First-principles data

We ran r²SCAN on trigonal Cs₂PbF₆ (P3̄m1) and found that its V/N is 19.9 Å3/atom.

We ran r²SCANh on tetragonal Ba₂PbTiO₅ (P4mm) and found that its total magnetic moment per atom is 0.00 μ_B/atom.

When KMnHO (Cc) is calculated with r²SCAN+rVV10, the volumetric mass density is 3.04 g/cm³ and the cohesion energy is 3.49 eV per atom.

We ran r²SCAN on YPtGe (Cmc21) and found that its V/N is 19.7 Å3/atom.

We ran r²SCAN+rVV10 on Ni2In-type Rb₂S and found that its volumetric mass density is 3.55 g/cm³, its energy relative to competing phases is 29 meV per atom and its cohesion energy is 2.78 eV per atom. Experiment gives Rb2S (C1, Fm-3m) a density of 2.912 g/cm³. Experiment gives Rb2S (antifluorite, Fm-3m) a cohesive energy of 189 kcal/mol.

When tetragonal NpRh₂Si₂ (I4/mmm) is calculated with r²SCAN, the total magnetic moment per atom is 0.00 μ_B/atom.

When cubic Co₂TiGa (Fm3̄m) is calculated with GGA-PBE, the ΔEf is -0.52 eV per atom. Experiment gives it a formation enthalpy of -217 kJ/mol (give or take 0.027, at 298 K, by direct synthesis calorimetry).

When Sc3RhN (P4/nmm) is calculated with r²SCAN, the largest atomic magnetic moment is 0.19 Bohr magnetons, the magnetic polarization J is 0.00 T, the magnitude of the spin polarisation P at the Fermi energy is 0.0 % and the energy of the lowest non-ferromagnetic order relative to the ferromagnetic state is -10 meV per magnetic atom.

We ran PET-OMat on orthorhombic CePtSi (Imm2) (temperature: 1200) and found that its max(αa, αb, αc) − min(αa, αb, αc) for 300–1200 K (MD, universal ML potential) is 12.5 ppm/K.

We ran r²SCAN on Cs8O (Fm-3m) and found that its V/N is 93.2 Å3/atom.

We ran r²SCAN on trigonal NaLu₂AuO₄ (P3̄m1) and found that its volumetric mass density is 9.21 g/cm³, its energy relative to competing phases is 46 meV per atom and its cohesion energy is 5.80 eV per atom.

When orthorhombic MnPtO₄ (Fdd2) is calculated with r²SCAN, the V/N is 10.0 Å3/atom.

We ran r²SCAN+rVV10 on orthorhombic Cs₂InCl₅ (Pnma) and found that its total magnetic moment per atom is 0.00 μ_B/atom.

When tetragonal KB₅C (P4mm) is calculated with GGA-PBE, the ΔEf is -0.14 eV per atom.

When tetragonal TlAgSnTe₄ (I4̄) is calculated with r²SCAN+rVV10, the shear elastic modulus is 14 GPa and the E-modulus is 37 GPa.

We ran r²SCAN on TcAl2 (Cmcm) and found that its largest atomic magnetic moment is 0.42 Bohr magnetons, its magnetic polarization J is 0.00 T, its magnitude of the spin polarisation P at the Fermi energy is 0.0 % and its energy of the lowest non-ferromagnetic order relative to the ferromagnetic state is -16 meV per magnetic atom.